Within r2SCAN, TiNiSi-type TiPtGe (-0.75% biaxial strain parallel to (001)) is found to have a cell length a of 6.360 Å, a length of lattice vector b of 3.853 Å, a cell length c of 7.567 Å, a D$_{calc}$ of 11.30 g cm⁻³, an average nearest-neighbor distance of 2.515 Å and a shortest Pt–X distance (X in the first shell) of 2.446 Å. Experimentally, TiPtGe (Pnma) has a = 6.381, b = 3.891, c = 7.503 Å (on the paper's own axes).

Zr$_2$PtNiSi$_4$ [Cmc2$_1$, No. 36] was studied in r2SCAN, where its cell length a equals 6.050 Å, its length of lattice vector b equals 13.78 Å, its cell length c equals 6.057 Å, its D$_{calc}$ equals 7.217 g cm⁻³, its average nearest-neighbor distance equals 2.484 Å and its shortest Si–X distance (X in the first shell) equals 2.379 Å.

CdOsF$_6$ [R$\bar{3}$, No. 148] was studied in r2SCAN, where its cell length a equals 5.129 Å, its cell length c equals 14.85 Å, its D$_{calc}$ equals 6.135 g cm⁻³ and its average nearest-neighbor distance equals 1.992 Å.

Within HSE06+D3, sulfur [P2$_1$/c, No. 14] (at a pressure of 1.5 GPa) is found to have a cell length a of 10.37 Å, a length of lattice vector b of 7.140 Å, a cell length c of 15.10 Å, a D$_{calc}$ of 2.221 g cm⁻³, an average nearest-neighbor distance of 2.029 Å and a shortest S–X distance (X in the first shell) of 2.026 Å. In the lab, S (α (orthorhombic), Fddd) at ambient pressure shows a density of 2.086 g/cm³ (298 K).